First-principles data

Calculations on RuPt4 in I4/mmm (+1.5% biaxial strain in the (001) plane, other dimensions held) with PBE (remark: doubtful) yield a density of states within about 0.2 eV of the Fermi energy of 1.326 states/eV per atom and a strain-induced change in total energy of 11.84 meV atom⁻¹.

With GW (G₀W₀@PBEsol), we obtain for BiSbSeTe2 in R3m, #160 (remark: doubtful: the gap is so narrow that the bands may be crossed or inverted) a computed electronic band gap of 0.08 eV.

Calculations on VMn in Pm-3m with PBEsol yield a D(EF) of 0.286 states/eV per atom, an average electron speed at the Fermi level of 5.970 10⁵ m/s, a modulus of rigidity (Hill average) of 129.7 GPa, an aggregate Young's modulus Y (VRH) of 334.6 GPa, a c11 of 534.1 GPa and a c12 of 131.2 GPa.

Calculations on WMoAgAl5 in P4/mmm (+3.6% biaxial strain in the (100) plane) with revPBE yield a density of states within about 0.2 eV of the Fermi energy of 0.238 states/eV per atom.

Calculations on ScInN2 in R-3m with PBE (remark: without LO-TO splitting) yield a top zone-centre optical mode of 565 cm^-1.

With optB88-vdW, we obtain for tetragonal perovskite sodium tantalate (remark: doubtful) a mh* (harmonic average over directions) of 1.709 m0.

Calculations on ZnMg2N2 in P-3m1, #164 with PBE yield a density ρ of 4.063 g/cc, an average nearest-neighbor distance ⟨dNN⟩ of 2.138 angstrom, a lattice parameter a of 3.485 angstrom, a cell parameter along the c axis of 5.517 angstrom and a ⟨d⟩ from the Zn site to its 6 NNs of 2.430 angstrom.

Calculations on a sheet of GeSb2Te4 (+1% uniaxial strain along a shortest lattice vector) with HSE06 (remark: doubtful) yield an electron affinity χ of 4.28 eV.

With PBEsol, we obtain for Na2ScBiSb in P4/nmm, #129 (at a pressure of 2 GPa) a volume per atom of 28.1 Å^3/atom.

Calculations on Ge5SSe2Te2 in Cm, #8 ((001)-plane biaxial strain: -4.5%, cell clamped out of plane) with mBJ yield a computed electronic band gap of 0.00 eV.

With LDA, we obtain for MnO2 in P42nm (at 12 GPa) a highest spin moment of any atom of 2.577 μB. In the lab, MnO2 (P42/mnm) at ambient pressure shows an ordered moment of 2.34 μB (for Mn).

Calculations on rutile TiO2 in P42/mnm with PBE (remark: without LO-TO splitting) yield a top zone-centre optical mode of 769 cm^-1. Measurements on it find a highest zone-centre phonon of 826 cm⁻¹ (rutile, Raman-active B2g mode).

With r²SCAN, we obtain for GaAl2AsSb2 in Imm2, #44 a volume per atom of 27.1 Å^3/atom.

With PBEsol, we obtain for Mo2F5 in C2/c, #15 (remark: not the ground state) a maximum zone-centre phonon frequency ω_max of the modelled cell of 559.4 cm^-1.

With PBE0, we obtain for Al3PAs2 in P3m1, #156 a computed electronic band gap of 2.77 eV.

Calculations on MgCd2ZnS4 in P3m1, #156 with BLYP (remark: doubtful: it includes the strain energy of another functional's geometry) yield a heat of formation of -1.05 eV per atom.

With SCAN, we obtain for antiperovskite Mn3AlN a density of states within about 0.2 eV of the Fermi energy of 0.507 states/eV per atom, a degree of spin polarisation around EF of -65.09 % and a highest spin moment of any atom of 3.170 μB.

Calculations on TiVC2 in P4/mmm, #123 with r²SCAN yield a density of states within about 0.4 eV of the Fermi energy of 0.412 states/eV per atom.

With PBEsol, we obtain for InGaAl2Se6 in R3, #146 (strained +2.25% in shear between [0001] and [1-100]) (remark: doubtful: the gap is so narrow that the bands may be inverted) an electron band mass of 0.05 m0.

Calculations on TiCrCN in P4/mmm, #123 (cell parameters taken from TiHfCN) with PBE yield an average nearest-neighbor distance ⟨dNN⟩ of 2.217 angstrom and a ⟨d⟩ from the Cr site to its 6 NNs of 2.228 angstrom.

With PBEsol, we obtain for CaAg2GeO4 in I-42m (+2.4% uniaxial strain along [100]) (remark: doubtful: the gap is so narrow that the bands may be inverted) an electron band mass of 0.21 m0.

With SevenNet-0+D3(BJ) (machine-learned potential), we obtain for hafnium pentatelluride (HfTe5) in Cmcm, #63 (-2% isotropic strain within the (010) plane) a strain-induced change in total energy of 6.025 meV atom⁻¹ and a mean in-plane normal stress in the tension-positive convention of -1.604 GPa.

With PBEsol, we obtain for BeMg3O4 in P3m1, #156 an electron band mass of 0.38 m0.

Calculations on TaRuCo2 in P4/mmm, #123 (strained +3.6% in shear between [110] and [001]) with PBE yield an average nearest-neighbor distance ⟨dNN⟩ of 2.602 angstrom, a min. Ru–1NN distance of 2.602 angstrom and a largest Ru–ligand distance in the first coordination shell of 2.669 angstrom.